First-principles data

compound; space group; case; functional; remark; result; experiment
ordered BeI1.25Br0.75; P1; -; PBE+D3(BJ); -; cell volume per atom 31.1 Å3/atom; -
Bi2In2Ni3; C2/m; -; DFT-LDA; -; mean density of states in a window of roughly ±0.2 eV centred on EF 0.522 states/eV per atom; -
L12 ZnPt3; -; -; DFT-LDA; -; "mean density of states in a window of roughly ±0.2 eV centred on EF 0.849 states/eV per atom; mean Fermi velocity ⟨vF⟩ 4.492 10⁵ m/s"; -
MgCd4O5; Cm; at 10 GPa; HSE06@PBE; -; theoretical lowest direct bandgap 1.463 eV; -
ordered Sc0.5In0.5N; P4/mmm; -; PBE0; -; theoretical lowest direct bandgap 2.442 eV; -
CuSbF4; Cmmm; at 3 GPa; GGA-PBEsol; -; cell volume per atom 14.1 Å3/atom; -
Hf2TiO6; Immm; -; r²SCAN; without LO-TO splitting; ω_max(Γ) 690 1/cm; -
vacancy-ordered double perovskite cesium hexachlorostannate; -; -; r²SCAN; -; me* 0.61 m₀; -
PdPtSbNa; P3m1; -; GGA-PBE; -; "crystal density 8.718 g/cm^3; mean nearest-neighbour distance 2.730 angstrom; cell length a 4.215 angstrom; lattice parameter c 5.523 angstrom; mean bond length between the Na site and its 6 nearest neighbours 2.811 angstrom"; -
AlScLa2O6; P4/mmm; at 4.5 GPa; r2SCANh; -; theoretical lowest direct bandgap 4.220 eV; -
γ-Si3N4; Fd-3m; -; HSE06@PBE; -; theoretical band-gap energy 4.74 eV; band gap = 4.85 eV (powder, soft X-ray emission and absorption)
Ti3LiO6; P-3m1; -; GGA-PBEsol; -; magnetic moment 0.10 Bohr magnetons per atom; -
SnBi2ZnO6; Cm; -; r2SCAN+rVV10; -; hole conductivity effective mass (directional harmonic mean) 1.139 m₀; -
ZrSiC2; P63mc; -; MS2; -; me* 0.47 m₀; -
Ti2HfSiO8; Pmmm; at 5 GPa; GGA-PBEsol; -; cell volume per atom 10.1 Å3/atom; -
Ge3Sn2C3; P3m1; -; GGA-PBEsol; -; mean density of states in a window of roughly ±0.2 eV centred on EF 0.320 states/eV per atom; -